DFT results

Ag₃Ga₂ (space group P-3m1, #164) by DFT-PBEsol (remark: without LO-TO splitting) => highest phonon wavenumber at q = 0 (without LO–TO splitting) 186 1/cm
NiAs-type aluminum arsenide (space group P6₃/mmc, #194), (0001)-plane biaxial strain: +2.4%, cell clamped out of plane by DFT-PBEsol (remark: without LO-TO splitting) => highest phonon wavenumber at q = 0 (without LO–TO splitting) 383 1/cm; vs experiment: unstrained AlAs (zinc blende, F-43m): highest zone-centre phonon = 363 cm⁻¹ (Raman)